formula & space group & system & theory & remark & result & lab value \\
\hline
monoclinic AsPPdRb$_{2}$ & #11 & - & PBEsol & - & mean atomic volume 28.9 A^3/atom & - \\
monoclinic AlS$_{2}$Tl & #15 & - & r2SCAN & - & lowest optical phonon frequency at Γ (imaginary shown as negative) 29.75 cm^-1 & - \\
Sc3AlN4 & I4/mmm & +1% biaxial strain in the (001) plane, other dimensions held & SevenNet-l3i5 (machine-learned potential) & - & E$_{strain}$ 3.188 meV atom⁻¹; avg. in-plane stress (+ = tension) 4.567 GPa & - \\
rhombohedral CdSeSnTe & #160 & keeping the CdZnSeTe lattice & LDA & doubtful: a control may not isolate what it is meant to, or may not be quite as described & computed band gap 0.00 eV & - \\
rhombohedral SbSc$_{2}$Sn & #166 & - & mBEEF & - & DOS near E$_{F}$ (about ±0.2 eV) 0.396 states/eV per atom; mean carrier speed at the Fermi energy 5.871 10⁵ m/s & - \\
orthorhombic Al$_{4}$BaPd$_{2}$Y & #38 & - & r²SCAN+SOC & - & mean atomic volume 21.8 A^3/atom & - \\
gray Se & - & -3% biaxial strain parallel to (0001) & PET-OMAD-S+D3(BJ) (machine-learned potential) & doubtful: it relaxed to a cell whose proportions differ from the given one's by over 8% & mean atomic volume 21.5 A^3/atom & unstrained Se (P3221): volume = 27.10 Å³/atom (diffraction) \\
tetragonal CuGaGe & #129 & - & PBEsol & - & ρ(300 K) 14.2 μΩ·cm & - \\
Y3Pd2Ga & P4/mmm & - & HSE06 & - & computed band gap 0.00 eV & - \\
orthorhombic ordered ZrTe$_{0.5}$S$_{0.5}$ & #26 & - & r²SCAN+SOC & doubtful: the cell and its end members may not have kept one structure & excess enthalpy over a mechanical mixture of Pnma ZrTe and Pnma ZrS 120.3 meV atom⁻¹ & - \\
HfNbSn & I4mm & - & optB88-vdW & - & DOS near E$_{F}$ (about ±0.2 eV) 0.964 states/eV per atom; mean carrier speed at the Fermi energy 2.474 10⁵ m/s & - \\
AlB2-type ZrB2 & P6/mmm & - & r2SCAN & - & mean atomic volume 10.3 A^3/atom & volume = 10.18 Å³/atom (diffraction) \\
tetragonal AgCdNaO$_{4}$Pb & #82 & - & HSEsol & - & mean atomic volume 16.3 A^3/atom & - \\
cubic antiperovskite OSnSr$_{3}$ & - & -2.4% biaxial strain parallel to (001) & MACE-MPA-0 (machine-learned potential) & - & mean atomic volume 26.6 A^3/atom & - \\
α-quartz SiO2 & P3221 & +2.25% shear strain between [1-100] and [0001] & PET-OMAD-S (machine-learned potential) & without LO-TO splitting & ω$_{max}$(Γ) 1131 cm^-1 & unstrained SiO2 (P3221): highest zone-centre phonon = 1157 cm⁻¹ (1.5 K, infrared reflectivity fit) \\
cubic CdPdTi$_{6}$ & #200 & - & PBEsol & - & formation energy -0.19 eV per atom & - \\